Simulation summary

[GW (G0W0@PBE)] cubic perovskite BaTiO3: calculated direct band gap = 3.190 eV; vs experimental value: band gap = 3.41 eV (thermal gap from high-temperature equilibrium conductivity (above 600 C), conductivity minimum vs PO2)
[SevenNet-l3i5 (machine-learned potential)] YSc6AlN8 (Pm, No. 6) (remark: without LO-TO splitting): highest Γ-point phonon frequency = 681 cm⁻¹
[PBEsol] CdZnSe2 (R3m, No. 160), biaxially strained by +2% in the (0001) plane: energy difference ΔE with respect to the unstrained lattice = 5.628 meV/atom, mean in-plane stress (negative in compression) = 1.932 GPa
[PBE] Ta3NbC2N2 (P3m1, No. 156), +1% strain applied along the [0001] axis: V/N = 13.7 A^3/atom
[PBE] tetragonal SrTiO3 (I4/mcm), -3.6% biaxial strain in the (001) plane: energy difference ΔE with respect to the unstrained lattice = 32.30 meV/atom, mean in-plane stress (negative in compression) = -11.92 GPa
[WC] HfZrN2 (P4mm, No. 99), biaxially strained by +2% in the (001) plane: calculated energy band gap = 0.00 eV
[PBEsol] InGaAsP (Cm, No. 8), biaxially strained by -3% in the (010) plane: largest Ga–ligand distance in the first coordination shell = 2.486 Å, ε⊥ (normal to the (010) plane) = 2.257 %
[PBE+D3(BJ)] SnSSe (Cm, No. 8), +1% strain applied along the [010] axis: unit-cell parameter a = 24.46 Å, unit-cell parameter b = 3.791 Å, c = 6.483 Å, density ρ = 5.265 g/cm³, mean distance to the closest neighbouring atom = 2.633 Å, smallest first-neighbour distance of tin = 2.586 Å
[PBEsol] Ti2NbCN2 (Amm2, No. 38), biaxially strained by -1% in the (100) plane: V/N = 9.8 A^3/atom
[SevenNet-l3i5+D3(BJ) (machine-learned potential)] monoclinic ZrO2 (P2_1/c, No. 14), +2% strain applied along the [010] axis: energy difference ΔE with respect to the unstrained lattice = 3.593 meV/atom, uniaxial stress (tension positive) = 4.970 GPa
[PBE+D3] rock-salt CaS (Fm-3m), +1.5% biaxial strain in the (001) plane: harmonic mean of the directional hole effective masses = 0.503 mₑ, energy difference ΔE with respect to the unstrained lattice = 4.406 meV/atom, mean in-plane stress (negative in compression) = 1.972 GPa
[GW (G0W0@PBE)] cubic perovskite KCdF3, under an applied pressure of 3 GPa: calculated energy band gap = 6.11 eV
[PBE] Ta3CN2 (Amm2): V/N = 11.6 A^3/atom
[vdW-DF-C09] CuZnSn2O6 (R3, No. 146): magnetic moment = 0.10 Bohr magnetons per atom
[optB88-vdW] WNbS2Se2 (P3m1, No. 156): frequency of the lowest Γ-point optical mode (negative values denote imaginary frequencies) = 20.56 cm⁻¹
[PW91] TiSnS4, isolated sheet, ε_biax = +2% in plane: electron affinity χ = 6.40 eV
[PBE+D3(BJ)] ZrPtSe4 (P2/m, No. 10), under an applied pressure of 6 GPa: V/N = 19.8 A^3/atom
[PBE+D3(BJ)] In4Se3S (P3m1, No. 156): formation energy from the elements = -0.50 eV per atom
[PET-OMat-S (machine-learned potential)] TaNbC2 (Pmma, No. 51): frequency of the lowest Γ-point optical mode (negative values denote imaginary frequencies) = 26.78 cm⁻¹
[HSE06] YSc4AlN6 (Pm, No. 6), +1.2% shear deformation between [001] and [010]: calculated energy band gap = 1.16 eV
[SevenNet-0 (machine-learned potential)] WC-type NbN: V/N = 11.1 A^3/atom; vs experimental value: volume = 10.44 Å³/atom (diffraction)
[r2SCAN] GeSi3C3Sn (Cm, No. 8), biaxially strained by +0.75% in the (001) plane: V/N = 14.2 A^3/atom
[LDA] Mn3Fe3GaGe (P4mm), +2.25% biaxial strain in the (001) plane: density of states N(E) averaged over approximately EF ± 0.2 eV = 1.017 states/eV per atom, spin polarisation near the Fermi level = -6.30 %, largest atomic spin magnetic moment = 2.404 Bohr magnetons
[r2SCAN] PtCoSi (F-43m): formation energy from the elements = -0.50 eV per atom
[PET-MAD-S 1.6 (machine-learned potential)] Ge3Si3N8 (Pm, No. 6), biaxially strained by +1.5% in the (100) plane: energy difference ΔE with respect to the unstrained lattice = 6.216 meV/atom, mean in-plane stress (negative in compression) = 5.802 GPa
[PBE] Mo2SeS3, isolated sheet, uniaxial strain εxx = -0.8%, x ∥ shortest lattice vector: electron affinity χ = 3.86 eV
[PBE] Pb4Se3S (Pm-3m, No. 221): V/N = 29.4 A^3/atom
[PBE+D3(BJ)] Pb9TiO11 (P4, No. 75), biaxially strained by -2.25% in the (001) plane: unit-cell parameter a = 8.874 Å, c = 4.974 Å, density ρ = 8.854 g/cm³, mean distance to the closest neighbouring atom = 2.194 Å, smallest first-neighbour distance of lead = 2.305 Å, largest Pb–ligand distance in the first coordination shell = 2.407 Å
[MACE-MPA-0 (machine-learned potential)] Ge4N4OS (Cm), -1% biaxial strain in the (001) plane: V/N = 14.6 A^3/atom
[PBEsol] PbSnO3 (P4mm, No. 99), with the lattice vectors of PbTiO3: frequency of the lowest Γ-point optical mode (negative values denote imaginary frequencies) = 54.09 cm⁻¹, average electronic part of the relative permittivity = 5.882
[PBE] SnWO5 (Pmn2_1, No. 31): V/N = 14.8 A^3/atom
[LDA] Ga2AlP3 (P3m1, No. 156): calculated energy band gap = 1.40 eV